Simulation summary

When AuGaAl (F-43m) is calculated with SevenNet-l3i5 (machine-learned potential), the shear modulus (Hill average) is 9.75 GPa, the Young's modulus (Hill average) is 28.15 GPa, the elastic constant C11 is 95.61 GPa, the elastic constant C12 is 77.62 GPa, the elastic constant C44 is 10.28 GPa and the Poisson's ratio (Hill average) is 0.444.
When KNbO3 (perovskite type) at ambient pressure is measured, the density is 4.62 g/cm³ (X-ray cell volume). When rhombohedral KNbO₃ (No. 160) (at 2 GPa) is calculated with GGA-PBEsol, the lattice constant a is 5.631 Å, the lattice constant c is 6.911 Å, the density is 4.725 g/cm³, the mean distance to the nearest neighbour is 2.074 Å, the shortest distance from Nb to its first shell of neighbours is 1.906 Å and the longest distance from Nb to its first shell of neighbours is 2.087 Å.
We ran GGA-PBE on KAgGeF₆ (No. 216) (on the lattice of KAgSiF6) and found that its lowest optical phonon at the zone centre (negative if imaginary) is -67.95 cm⁻¹, its mean electronic relative permittivity is 2.311, its long-wavelength refractive index (mean over directions) is 1.520 and its birefringence (extraordinary less ordinary index) is 0.000.
When Pb₂SiO₄ (No. 139) is calculated with RPBE, the electron effective mass is 0.34 electron masses.
When MgZn₂O₃ (No. 186) is calculated with rSCAN (remark: doubtful: it includes the strain energy of another functional's geometry), the energy relative to the P3m1 order with 17% unlike pairs is -1.690 meV/atom.
We ran GGA-PBEsol on GeSiO4 (P21) (on the lattice of SnSiO4) (remark: doubtful) and found that its mean distance from the Ge site to its 4 nearest neighbours is 1.738 Å.
When HfRu₂MoO₈ (No. 10) is calculated with GGA-PBEsol, the mean distance from the Mo site to its 6 nearest neighbours is 1.997 Å.
When CuInSe2 (P-4m2) is calculated with optB88-vdW, the lowest optical phonon at the zone centre (negative if imaginary) is 58.18 cm⁻¹.
In experiments on ZnTe (P63mc), the band gap is 2.3 eV (nanostructure, micro-photoluminescence of single nanowires at room temperature). We ran GGA-PBEsol on wurtzite ZnTe (+3% biaxial strain in the (0001) plane) and found that its calculated band gap is 1.03 eV.
When ordered WS₀.₅Se₁.₅ (No. 12) (+2% biaxial strain in the (100) plane) is calculated with r2SCAN+D3(BJ), the calculated smallest direct gap is 1.439 eV.
We ran r²SCAN on Al₂TaPO₈ (No. 3) and found that its mean distance from the P site to its 6 nearest neighbours is 1.746 Å.
When a two-dimensional crystal of ordered WS₁.₅Te₀.₅ is calculated with r²SCAN (remark: doubtful), the electron affinity is 3.32 eV.
When Cs₂KCoF₅ (No. 127) is calculated with r²SCAN, the magnetic moment is 0.33 μB per atom.
When HfF₂I₂ (No. 65) is calculated with PBE+D3(BJ), the volume is 30.9 Å³ per atom.
In the lab, InTe (P63/mmc) shows a band gap of 1.8 eV (film, 2 layers, scanning tunnelling spectroscopy). We ran GW (G0W0@PBE) on InTe (No. 194) (remark: doubtful: the step to a band edge, which was taken from another method's bands, may not hold here) and found that its calculated smallest direct gap is 0.838 eV.
Experiment gives PbF2 (CaF2 type, Fm-3m) at ambient pressure a band gap of 5.0 eV (approximate). When PbF₂ (No. 225) (at 2.5 GPa) is calculated with GW (G0W0@PBE), the calculated band gap is 6.41 eV.
When Hf2GeO3 (P-6m2) is calculated with GGA-PBEsol, the volume is 13.1 Å³ per atom.
In experiments on unstrained Fe0.5Ni0.5 (alloy, Fm-3m), the ordered moment is 2.54 μB (single crystal, for Fe, 300 K, disordered, neutron scattering). We ran GGA-PBEsol on NiFe (Pmmn) (-2% biaxial strain in the (001) plane) and found that its density of states within about 0.2 eV of the Fermi level is 0.887 states/eV per atom, its mean Fermi velocity is 2.803 10⁵ m/s, its spin polarisation near the Fermi level is -39.13 %, its largest spin moment on one atom is 2.456 μB and its mean in-plane stress, positive in tension is -7.338 GPa.
We ran MACE-MPA-0 (machine-learned potential) on ordered ZnS₀.₂Te₀.₈ (No. 160) (remark: without LO-TO splitting) and found that its highest zone-center phonon is 273 cm⁻¹.
When La2Ru6SiGe3 (P-6m2) (-3.6% biaxial strain in the (0001) plane) is calculated with GGA-PBE, the density of states within about 0.4 eV of the Fermi level is 0.924 states/eV per atom and the mean in-plane stress, positive in tension is -9.172 GPa.
When WGeSi (No. 107) is calculated with GGA-PBE (remark: without LO-TO splitting), the highest zone-center phonon is 356 cm⁻¹.
When normal spinel Mg₂TiO₄ (at 7.5 GPa) is calculated with GLLB-SC, the calculated smallest direct gap is 7.286 eV.
When ordered CdS₀.₂Se₀.₈ (No. 160) (+3% biaxial strain in the (001) plane) is calculated with GGA-PBEsol, the strain normal to the (001) plane is -2.645 %.
We ran GGA-PBEsol on In2Fe2CSe (P4mm) (+1.6% biaxial strain in the (001) plane) and found that its volume is 17.5 Å³ per atom.